Computed values

Crystal & Symmetry & System & Functional & Remark & Net magnetic moment [μB/atom] & measured \\
\hline
Cu$_3$NbLi$_4$O$_8$ & C2/m, monoclinic & - & r2SCAN & - & 0.2 & - \\
SrCrBO4 & Ccc2 & - & r2SCAN & - & 0.4 & - \\
FeCl$_2$ & C2/m, monoclinic & at the lattice parameters of MnCl$_2$ & rSCAN & - & 0.0 & unstrained FeCl2 (R-3m): saturation moment per atom 1.467 μB (single crystal, in a saturating field, 4.2 K, saturation magnetisation above the metamagnetic transition) \\
VWO$_4$ & Cmmm, orthorhombic & +1.2% [100] uniaxial strain & PBE & - & 0.4 & - \\
MnGe3S2Se2 & Imm2 & -1.5% biaxial strain in the (001) plane & LDA & - & 0.6 & - \\
FeYO$_3$ & Pm$\bar{3}$m, cubic & - & PBE & - & 0.5 & - \\
TaMnMoP3 & R3 & - & PBE & - & 0.1 & - \\
MoCrSi2 & P21 & -2.4% biaxial strain in the (001) plane & r2SCAN & doubtful & 0.4 & - \\
TiNbO$_4$ & P2$_1$/c, monoclinic & - & PBEsol & - & 0.0 & - \\
MnPtNiGa & F-43m & - & PBEsol & - & 1.0 & - \\
VPtSi & P6$_3$/mmc, hexagonal & -0.75% (0001) biaxial strain & PBEsol & - & 0.1 & - \\
NaCrSe2 & R-3m & -1.5% uniaxial strain along [1-100] & LDA & - & 0.8 & unstrained NaCrSe2 (R-3m): saturation moment per atom 0.75 μB (single crystal, in a saturating field, 2 K, SQUID magnetometry) \\